When the (110) surface of HfTaSi (space group Fmmm) (4.5 Å film) is calculated with LDA, the work function Φ is 4.22 eV.

We ran LDA on a 2D sheet of hexagonal VSSe (space group P6_3mc) (1 ML) (remark: doubtful) and found that its work function Φ is 6.01 eV.

When the (100) surface of LaCoSi (space group P4/nmm) (10.0 Å film) is calculated with LDA, the work function Φ is 3.19 eV. Experimentally, LaCoSi (P4/nmm) has a work function of 2.7 eV.

When a neutral Al vacancy in a sheet of AlN (32-atom cell) is calculated with PBE, the work function Φ is 4.98 eV.

We ran PBE on tetragonal Pt2Si (100) (film thickness 6.0 Å) and found that its work function Φ is 5.03 eV. Experimentally, Pt2Si (I4/mmm) has a work function of 5.6 eV (approximate mid-value of reported values).

We ran PBEsol on tetragonal Mo2Ga5 (100) (space group P4/mbm) (film thickness 9.1 Å) and found that its work function Φ is 4.51 eV.

We ran PBE on γ-TiCu (110) (space group P4/nmm) (film thickness 6.6 Å) and found that its work function Φ is 4.25 eV.

When a 2D sheet of rhombohedral WSSe (space group R3m) (layer count 4) is calculated with PBE+D3(BJ) (remark: doubtful), the work function Φ is 3.27 eV.

When a film, in (100) orientation, of WO2 (with a thickness of about 10 Å) is calculated with PBE, the work function Φ is 5.91 eV.

When rhombohedral NiAl (10-10) (space group R-3m) (film thickness 8.7 Å) is calculated with PBE, the work function Φ is 4.39 eV. When NiAl (CsCl structure (B2), Pm-3m) is measured, the work function is 4.81 eV ((110) face, photoemission low-energy cutoff).

When a S_Br center in a sheet of ZrNBr (with 12.5% sulfur) is calculated with PBE (remark: doubtful), the work function Φ is 6.26 eV.

When the (110) surface of HfZrC2 (space group P4/mmm) (4.6 Å film) is calculated with PBE (remark: doubtful), the work function Φ is 3.03 eV.

We ran LDA on orthorhombic PtNiSi2 (100) (space group Pmn2_1) (film thickness 5.2 Å) and found that its work function Φ is 4.78 eV.

When monoclinic CoCu2 (100) (space group C2/m) (film thickness 18.4 Å) is calculated with PBEsol, the work function Φ is 5.07 eV.

When beta-Co (111) (film thickness 8.0 Å) is calculated with PBEsol, the work function Φ is 5.16 eV. In experiments on Co (fcc, Fm-3m), the work function is 5 eV.

We ran r2SCAN on the (110) surface of Heusler MnNi2Sb (space group Fm-3m) (8.4 Å film) and found that its work function Φ is 4.38 eV.

When orthorhombic FeNiB2 (010) (space group Amm2) (film thickness 7.1 Å) is calculated with PBEsol, the work function Φ is 4.81 eV.

When tetragonal KNi2Se2 (101) (space group I4/mmm) (film thickness 11.1 Å) is calculated with LDA, the work function Φ is 4.48 eV.

When a sheet of LiC12 (space group P6/mmm) (1 layer) is calculated with PBE+D3(BJ), the work function Φ is 3.33 eV.

When tetragonal PtAl2 (100) (space group I4/mcm) (film thickness 6.1 Å) is calculated with r2SCAN, the work function Φ is 3.81 eV.

We ran PBE on the (010) surface of WMo2 (space group Fmmm) (6.7 Å film) and found that its work function Φ is 4.79 eV.

We ran PBE on hexagonal In3Sr (0001) (space group P6_3/mmc) (film thickness 5.0 Å) and found that its work function Φ is 3.40 eV.

We ran r2SCAN on a film, in (10-10) orientation, of TaMoN2 (roughly 8 Å in thickness, outermost N sites occupied by As) and found that its work function Φ is 4.92 eV.

We ran vdW-DF on the (100) surface of In2GaAl3As6 (space group C2/m) (6.8 Å film) and found that its work function Φ is 3.92 eV.

When the (001) surface of orthorhombic PtSi (space group Pnma) (9.0 Å film) is calculated with optB88-vdW, the work function Φ is 5.03 eV. Experiment gives PtSi (Pnma) a work function of 4.97 eV.

When the (001) surface of MgCuAl2 (space group Cmcm) (7.0 Å film) is calculated with r2SCAN, the work function Φ is 4.03 eV.

When a sheet of CuO is calculated with PBEsol, the work function Φ is 4.96 eV.

We ran r2SCAN on monoclinic Sn2PbSi (010) (space group P2_1/m) (film thickness 8.9 Å) and found that its work function Φ is 4.58 eV.

We ran LDA on a sheet of NbMoS4 (space group Cm) (2 layers) and found that its work function Φ is 6.36 eV.

We ran PBEsol on monoclinic CuP2 (001) (space group P2_1/c) (film thickness 10.3 Å) and found that its work function Φ is 5.25 eV.

We ran LDA on orthorhombic W2CoB2 (100) (space group Immm) (film thickness 9.5 Å) and found that its work function Φ is 5.04 eV.

When orthorhombic MnCoP (010) (space group Pnma) (film thickness 6.8 Å) is calculated with PBEsol, the work function Φ is 4.63 eV.